First-principles data

Compound, Symmetry, System, measured, Functional, Remark, Result
LiScVS4, P2/m, on the lattice of LiScNbS4, -, DFT-PBEsol, -, average nearest-neighbour interatomic distance 2.440 Å; avg. NN distance at the V site (6 neighbors) 2.396 Å
Co2NiGaN, "P4/mmm, #123", -, -, DFT-r2SCAN, -, density of states within about 0.2 eV of the Fermi energy 0.482 states/eV per atom; DOS spin polarization near EF -51.73 %; maximum site-projected spin moment 1.003 μ_B
NiP3, "Im-3, #204", -, formation enthalpy = -48 kcal/mol (298 K), SevenNet-l3i5 (machine-learned potential), -, heat of formation -0.35 eV per atom
orthorhombic BaTiO3, -, +0.5% biaxial strain in the (001) plane, -, DFT-PBE, -, maximum distance from O to its first-shell neighbors 2.015 Å; relative change in the (001) interplanar spacing -0.239 %
HfSnGe2O8, "Cmmm, #65", -, -, DFT-PBEsol, -, reciprocal of the direction-averaged inverse hole effective mass 1.506 mₑ; isotropic shear modulus μ (Hill approximation) 110.1 GPa; Young's modulus (Voigt–Reuss–Hill average) 283.0 GPa; VRH Poisson's ratio 0.285; aggregate compressional wave velocity VP 7.102 km/s
Bi2FeAlO6, "R3, #146", "+3% biaxial strain in the (0001) plane, other dimensions held", -, PBEsol0, not the ground state, net magnetization 0.50 μ_B/atom
YSc2N3, C2/m, -0.75% uniaxial strain along [010], -, DFT (LDA), -, maximum distance from Sc to its first-shell neighbors 2.292 Å; ⟨ε⊥⟩ 0.156 %
TaCu, "Pm-3m, #221", started as P4/mmm, -, DFT-PBE, -, heat of formation 0.20 eV per atom
VMo2GeSi5, Cm, -, -, DFT-r2SCAN, -, heat of formation -0.36 eV per atom
6H-SiC, "P63mc, #186", -, "band gap = 3.0 eV (6H, 298 K)", DFT-PBEsol, -, theoretical energy band gap 1.91 eV
brannerite-type ZnV2O6, "C2/m, #12", at 6 GPa, "ZnV2O6 (C2/m) at ambient pressure: band gap = 2.09 eV (powder, diffuse reflectance)", DFT-HSE06, -, theoretical energy band gap 3.44 eV
BaIn4Si3, "P4/mmm, #123", -, -, DFT (LDA), -, density of states within about 0.2 eV of the Fermi energy 0.468 states/eV per atom
BiMnS3, "C2/m, #12", +0.75% biaxial strain in the (010) plane, -, rev-vdW-DF2, -, volume per atom 21.8 A^3/atom
Cu2O, Pn-3m, "+3% biaxial strain in the (111) plane, other dimensions held", unstrained Cu2O (Pn-3m): band gap = 2.17 eV (0 K), PBE0, -, theoretical Eg (direct) 2.564 eV
CuFeCoAu, "Pmm2, #25", "+1.6% biaxial strain in the (001) plane, other dimensions held", -, DFT-PBE, -, net magnetization 1.17 μ_B/atom
TaNbN2, P4/mmm, -, -, DFT (LDA), doubtful, density of states within about 0.2 eV of the Fermi energy 0.458 states/eV per atom; mean Fermi speed 8.028 10⁵ m/s